Computed values

MACE-MPA-0 (machine-learned potential) run on Ba4SiGe3O12 [P1] finished: volume = 17.5 A^3/atom
rVV10 run on Mo5S2Se6Te2 [P3m1] finished: volume = 21.7 A^3/atom
DFT-HSE06 run on Cu4InSc [F-43m, No. 216] finished: volume = 14.8 A^3/atom
SOGGA11 run on AgIn2AsS2 [I-4m2], at 2 GPa finished: volume = 26.8 A^3/atom
MS0 run on TiIrRhSn [I-4m2] finished: volume = 15.4 A^3/atom
r²SCAN+rVV10 run on CuMo2Ni3Ti6 [I4mm, No. 107] finished: volume = 14.2 A^3/atom
r²SCAN+rVV10 run on GeSe [R-3m] finished: volume = 23.7 A^3/atom; vs measured: GeSe (Pnma): volume 22.91 Å³/atom (diffraction)
optB88-vdW run on CuIr3 [Cmmm], -1.2% uniaxial strain along [100] finished: volume = 14.1 A^3/atom
DFT-PBEsol run on ZnGaAsS [R3m] finished: volume = 21.0 A^3/atom
DFT-r2SCAN run on FeNbTa [Imma, No. 74] finished: volume = 15.5 A^3/atom
DFT-PBEsol run on Al2AsBi3GaIn [Pm, No. 6], P = 1 GPa finished: volume = 30.2 A^3/atom
DFT (LDA) run on LaRhSi3 [I4mm] finished: volume = 17.4 A^3/atom
WC run on ClF2Na3 [P-3m1, No. 164] finished: volume = 15.6 A^3/atom
HISS run on Ag2AlBaMg [Imm2, No. 44] finished: volume = 25.8 A^3/atom
PET-MAD-S 1.6 (machine-learned potential) run on AuNi4Sc [F-43m, No. 216] finished: volume = 12.8 A^3/atom
DFT-r2SCAN run on CaS3Sn2 [I4/mmm, No. 139], uniaxial strain ∥ [100]: +0.5% finished: volume = 24.3 A^3/atom